{"compound": "K2PtC2 (potassium platinum carbide)", "space_group": "P-3m1", "method": "HSE06 hybrid DFT", "theoretical bandgap energy [eV]": 1.62}
{"compound": "thortveitite-type cadmium pyroarsenate", "space_group": "C2/m", "method": "r2SCAN meta-GGA", "bulk modulus [GPa]": 105}
{"compound": "Sc4RhIn", "space_group": "F-43m", "method": "r2SCAN meta-GGA", "calculated density [g/cc]": 5.06, "E_hull (compound itself excluded from the hull) [meV/atom]": 21, "E_coh [eV per atom]": 4.59, "density of states at the Fermi level [per eV per atom]": 0.53}
{"compound": "Ca2LaRuO6 (calcium lanthanum ruthenium oxide)", "space_group": "Pc", "method": "Boltzmann equation in the hybrid HSE06", "remark": "without scattering by spins", "HSE06 anisotropy ratio (max/min) of the lattice thermal conductivity at 300 K": 1.05, "smallest eigenvalue of the HSE06 κ_l tensor at 300 K [W/m·K]": 1.95, "direction-averaged lattice thermal conductivity κ_lat at 300 K from the HSE06 phonon BTE [W/m·K]": 1.99}
{"compound": "CsGdSe4 (cesium gadolinium selenide)", "space_group": "P4/nbm", "method": "r2SCAN+rVV10", "volume [Å³/atom]": 29.5}
{"compound": "GaAl3As4", "space_group": "P-43m", "method": "r2SCAN meta-GGA", "formation energy from the elements [eV per atom]": -0.58}
{"compound": "Sb2Se2S", "space_group": "Pnma", "system": "carriers: electrons", "method": "HSE06 hybrid DFT", "smallest HSE06-calculated vertical energy difference between the electron band and the next band near the CB edge [eV]": 0.13, "minimum vertical separation between the two lowest conduction bands near the CBM (HSE06, up to 5 eV) [eV]": 0.13}
{"compound": "NaCa2PrF8 (sodium calcium praseodymium fluoride)", "space_group": "I4/mmm", "method": "BSE on r2SCAN", "F K-edge linear dichroism [Mb]": 0.20, "redshift of the first fluorine K-edge peak from the conduction band onset by the Bethe-Salpeter equation [eV]": 2.8}
{"compound": "Na2CuO2 (sodium copper oxide)", "space_group": "Cmc21", "method": "r2SCAN meta-GGA", "G-modulus [GPa]": 28, "E-modulus [GPa]": 74}
{"compound": "Fe-langasite Sr3Fe3SbSi2O14", "method": "r2SCAN+U+rVV10", "bulk modulus [GPa]": 104}
{"compound": "Sr4MnTi3O12 (strontium manganese titanium oxide)", "space_group": "R-3m", "method": "r2SCAN+U with the gap of HSE06, with independent particles", "thin-film extinction coefficient (k) at λ = 248 nm": 1.03, "index of refraction of the film at 248 nm": 2.81}
{"compound": "Ag4GeO4 (silver orthogermanate)", "space_group": "P42/n", "method": "r2SCAN meta-GGA", "volume [Å³/atom]": 15.2, "experiment": "Ag4GeO4 (P-1): volume = 14.52 Å³/atom (diffraction)"}
{"compound": "Hf2Ge (hafnium germanide)", "space_group": "I4/mcm", "method": "r2SCAN meta-GGA", "intrinsic resistivity at 300 K [micro-ohm cm]": 22.9, "experiment": "resistivity = 40 μΩ cm (polycrystal, 293 K, four-probe)"}
{"compound": "Sc2TeSe2", "space_group": "Immm", "system": "temperature: 300, mass of: Se, mass: 32.1", "method": "Boltzmann equation in r2SCAN+rVV10, with Se's mass set to 32.1", "r2SCAN Boltzmann-transport lattice thermal conductivity κ_lat at 300 K, averaged over x, y and z, with the mass of one element artificially changed [W/m·K]": 7.17, "largest principal value of the r2SCAN BTE lattice thermal conductivity tensor at 300 K with the mass of one element artificially altered [W/m·K]": 8.33, "r2SCAN BTE phonon thermal conductivity κ_ph in the direction of poorest heat conduction at 300 K, with one element assigned a different mass [W/m·K]": 5.41, "ratio of maximum to minimum directional lattice thermal conductivity at 300 K from the Boltzmann transport equation with r2SCAN and an altered atomic mass for one element": 1.54, "orientationally averaged lattice thermal conductivity κ_l at 300 K with monoisotopic elements and mass substitution on one species (Peierls–Boltzmann equation, r2SCAN) [W/m·K]": 7.28, "mean relative phonon linewidth at 300 K (BTE, r2SCAN, one element's mass changed) [%]": 1.96}
{"compound": "Zn3In2Te6", "space_group": "R3", "method": "r2SCAN's bands fitted to HSE06's (with spin-orbit coupling)", "band-gap energy of the bands employed, from HSE06 with spin-orbit coupling (SOC) [eV]": 1.25}
{"compound": "Sc2ZnSi2 (scandium zinc silicide)", "space_group": "C2/m", "system": "(20-1) face", "method": "r2SCAN meta-GGA", "vacuum work function [eV]": 3.31}